First-principles data

rigid-ion Morse (force field) gives Sr2ZrSnO6 (space group P4/m, no. 83) an atomic volume of 13.8 Å3/atom. HSE06+D3(BJ) predicts that ZrTiS4 (space group P-4m2, no. 115) (external pressure of 16 GPa) has a computed min. direct gap of 1.034 eV. r2SCAN meta-GGA gives Pt5Ni3Si8 (space group Pm, no. 6) (external pressure of 4.5 GPa) a density of states N(E) averaged over approximately EF ± 0.4 eV of 0.259 states/eV per atom. GGA-PBEsol gives Sr2TiNbO6 (space group P4/mmm, no. 123) an atomic volume of 12.4 Å3/atom. PBEsol+D3(BJ) predicts that rh-In2O3 (biaxially strained by +2% in the (0001) plane) has a computed band gap Eg of 0.72 eV. Experimentally, unstrained In2O3 (rhombohedral (corundum-type), from the matched diffraction card and hexagonal indexing, R-3c) has an optical gap of 3.08 eV (powder, UV-visible absorption). PET-OMat-S (machine-learned potential) predicts that Ba2LaFe3O9 (space group P-3m1, no. 164) (external pressure of 2.5 GPa) has an atomic volume of 12.4 Å3/atom. DFT-LDA gives Ga3Al3Sb4As2 (space group Pmm2) a formation enthalpy of -0.18 eV/atom. GGA-PBEsol predicts that 4H-SiC (uniaxial [0001] strain of +1%) has a computed min. direct gap of 3.198 eV. As measured, unstrained SiC (cubic, F-43m) has a smallest direct gap of 6.0 eV (300 K).